Simulation summary

Crystal, Space group, System, observed, Method, Remark, Result
TlAsSe2, P21/c, -, -, HSE06, it relaxed far from the starting structure, length of lattice vector a 6.470 Å; lattice constant b 24.206 Å; lattice constant c 12.978 Å; unit-cell angle β 103.76 degrees
ZnSb2O6, P42/mnm, -, -, HSE06+D3, -, ΔE_f -1.53 eV atom⁻¹
monoclinic KBaB₅O₉, #14, -, -, AM05, -, length of lattice vector a 6.699 Å; lattice constant b 14.599 Å; lattice constant c 8.612 Å; unit-cell angle β 104.47 degrees
weissbergite (thallium antimony sulfide), #2, -, volume 26.66 Å³/atom (diffraction), BLYP, -, average volume per atom 35.4 Å3/atom
rhombohedral bismuth telluride, -, -, "C33 52 GPa (Brillouin scattering near the c axis), C44 27.4 GPa (at room temperature, on a single crystal), C66 23.35 GPa (single crystal, 300 K, sound velocity)", r2SCAN, -, stiffness matrix element C33 17.5 GPa; stiffness matrix element C44 9.7 GPa; stiffness matrix element C66 22.8 GPa
cadmium silicon phosphide chalcopyrite, -, -, smallest direct gap 2.65 eV (298 K), r2SCANh, -, "calculated smallest direct band-gap energy E_g,dir 2.07 eV"
monoclinic Mn₂Al₃Si₃O₁₁(OH)₃, #11, -, -, MS2, -, ΔE_f -2.41 eV atom⁻¹
triclinic KAg₂SbS₃, #2, -, -, PBEsol, -, "length of lattice vector a 6.692 Å; lattice constant b 9.313 Å; lattice constant c 10.778 Å; unit cell angle ∠(b, c) 90.75 degrees; unit-cell angle β 92.86 degrees; γ 90.57 degrees"
NaCrSi2O6, C2/c, -, -, r2SCANh, -, ΔE_f -2.82 eV atom⁻¹
monoclinic Zn₂MoO₄(TeO₃), #4, single point on the r2SCAN geometry, -, HSE06, -, calculated band-gap energy 4.80 eV
monoclinic copper diphosphide, #14, -, formation enthalpy -121 kJ/mol (298.15 K), HSE06+D3, -, ΔE_f -0.18 eV atom⁻¹
orthorhombic copper germanate, -, -, electronic permittivity 3 (along y), PBE, -, electronic part of the relative permittivity (ε_el) 5.14
tetragonal thallium selenoiodide, #128, -, "formation enthalpy -609.7 kJ/mol (298 K, EMF)", r2SCAN, -, ΔE_f -0.69 eV atom⁻¹
trigonal iron(II) bromide, #164, -, "ordered moment 4.2 μB (for Fe, 4.2 K)", r2SCAN, -, Fe spin magnetic moment m_s 3.55 Bohr magnetons
rock-salt BaS, Fm-3m, -, volume 32.58 Å³/atom (diffraction), HSE06, -, average volume per atom 32.9 Å3/atom
tetragonal Hf-Au compound Hf₂Au, #139, -, volume 20.19 Å³/atom (diffraction), LDA, -, average volume per atom 19.3 Å3/atom
zinc-blende beryllium selenide, -, -, -, revTPSS, -, average volume per atom 17.2 Å3/atom
TlAsS2, P21/c, -, "band gap 2.25 eV (lorandite, single crystal, polarized optical spectroscopy)", r2SCAN+rVV10, -, calculated band-gap energy 1.74 eV
ReO3-type scandium fluoride, -, -, cohesive energy 5.86 eV per atom (heats of formation), r2SCAN, -, cohesive energy 5.90 eV atom⁻¹
C15 ZrZn₂, #227, -, volume 16.86 Å³/atom (diffraction), vdW-DF-cx, -, average volume per atom 16.2 Å3/atom
monoclinic YCd₄O(BO₃)₃, #8, -, -, PBEsol, -, length of lattice vector a 7.894 Å; lattice constant b 15.667 Å; lattice constant c 3.482 Å; unit-cell angle β 99.89 degrees
monoclinic lead copper oxide PbCu₂O₂, #15, -, "a = 8.223, b = 8.289, c = 6.015 Å (diffraction, on the paper's own axes)", BEEF-vdW, -, length of lattice vector a 8.356 Å; lattice constant b 8.580 Å; lattice constant c 6.142 Å; unit-cell angle β 132.07 degrees
mullite-type Bi₂Fe₄O₉, -, -, -, BLYP, in its own antiferromagnetic order, net spin moment 0.00 μ_B/atom
Th3P4-type La₃Te₄, -, -, -, revPBE+D3, -, ΔE_f -1.65 eV atom⁻¹
cubic mercury chromium selenide, #227, -, "ordered moment 3 μB (for Cr, 2 K, saturation magnetization per Cr ion)", revPBE, -, Cr spin magnetic moment m_s 2.90 Bohr magnetons
demicheleite-(I) (bismuth sulfoiodide), -, based on the r²SCAN-rVV10 crystal structure, smallest direct gap 1.63 eV (room-temperature photoluminescence peak), G₀W₀@r2SCAN, -, "calculated smallest direct band-gap energy E_g,dir 2.74 eV"
cubic Sc-Ni compound ScNi₂, #227, -, -, vdW-DF3-opt2, -, Sc spin magnetic moment m_s 0.00 Bohr magnetons; Ni spin magnetic moment m_s 0.00 Bohr magnetons
chalcopyrite copper gallium sulfide, -, -, "refractive index 2.67 (chalcopyrite), size of the birefringence 0.0057 (ne < no)", revPBE+D3, "of the electrons alone, at long wavelengths", refractive index (RI) 2.87; n_max − n_min 0.00640
rock-salt niobium carbide, -, -, -, r2SCANh, "the same as without the splitting, since it is a metal in r²SCANh", highest zone-centre mode frequency (LO/TO splitting included) 522 1/cm
hexagonal Pr-Ni compound PrNi₅, #191, -, -, RPBE, 4f moments left out, Ni spin magnetic moment m_s 0.41 Bohr magnetons
C15 LaRu2, Fd-3m, -, -, "PET-OMATPES (a learned potential that was trained on r2SCAN), at its own relaxed structure and not DFT's", -, ΔE_f -0.14 eV atom⁻¹
gamma-copper(I) iodide, -, -, volume 29.08 Å³/atom (diffraction), LAK, -, average volume per atom 29.3 Å3/atom